Within PET-OMat-S (machine-learned potential), the La-Y-In compound La3YIn4 in P4/mmm is found to have an atomic volume of 29.9 Å³/atom. titanium vanadium tin sulfide (TiVSn2S8) in P-3m1 was studied in DFT (LDA), where its atomic volume equals 19.1 Å³/atom. Within DFT-PBEsol, plutonium iridium silicide (PuIr2Si2) in P4/nmm (+1.5% uniaxial deformation along [110]) (remark: not the ground state) is found to have an atomic volume of 16.5 Å³/atom. RbLiMoO4 (rubidium lithium molybdate) in P31c was studied in vdW-DF-cx, where its mh* (harmonic average over directions) equals 3.617 m₀. Within MACE-MPA-0 (machine-learned potential), Fe2Ni7 in P-31m is found to have an atomic volume of 11.2 Å³/atom. As2SSe2 in R-3m (+1.2% uniaxial deformation along [11-20]) was studied in vdW-DF-C09, where its electron effective mass m* equals 0.13 m₀. CH7N7O4 in Pc (at 2 GPa) was studied in rVV10, where its atomic volume equals 8.3 Å³/atom. Measurements on CH7N7O4 (Pc) at ambient pressure find a volume of 9.59 Å³/atom (293 K, diffraction). Within WC, the Y-Co compound YCo in Cmcm (-2% uniaxial deformation along [100]) is found to have a calculated E_gap of 0.00 eV. Within DFT-r2SCAN, the Ir-Sn compound Ir3Sn7 in Im-3m is found to have a reflectance (589 nm) of 51.23 %, a n at 589 nm of 5.027, an extinction coefficient κ (λ = 589 nm) of 2.216, a n at 193 nm of 1.249 and an extinction coefficient κ (λ = 193 nm) of 2.795. Within PBEsol+DMFT, the Co-Rh-Ni compound CoRh6Ni in I4/mmm is found to have a highest long-lived on-site d-electron moment in the paramagnetic (PM) phase of 0.911 Bohr magnetons, a largest instantaneous d-shell moment m_inst of 1.714 Bohr magnetons and a ratio of the quasiparticle effective mass to the band mass of 1.546. Within PET-MAD-S 1.6 (machine-learned potential), magnesium lanthanum iridium germanide (MgLaIrGe2) in I-4m2 (+3.6% [001] uniaxial strain, lateral dimensions fixed) is found to have an E(ε) − E(0) of 8.958 meV atom⁻¹ and a longitudinal stress in uniaxial tension (+) or compression (−) of 3.875 GPa. CH3Cl in P2_1/c (pressure: 2 GPa) was studied in rev-vdW-DF2 (remark: without LO-TO splitting), where its top zone-centre optical mode equals 3130 1/cm. SrRu2GeAs in Fmm2 (I4mm ordering) was studied in DFT-r2SCAN, where its lattice constant a equals 6.018 angstrom, its b-axis length equals 6.019 angstrom, its c-axis length equals 10.63 angstrom, its density equals 7.542 g/cm3 and its mean nearest-neighbour distance equals 2.609 angstrom. Within DFT-r2SCAN, HfMn2Ga5 in I4/mmm (spins alternating (101) planes) is found to have a net magnetization of 0.00 μB per atom. Sc6GeTe4S in C2/m was studied in OFR2, where its mean density of states in a window of roughly ±0.4 eV centred on EF equals 0.554 states/eV per atom. Within ωB97X, BeCu2GeSe4 in I-4 is found to have a calculated direct gap Eg,dir of 5.945 eV.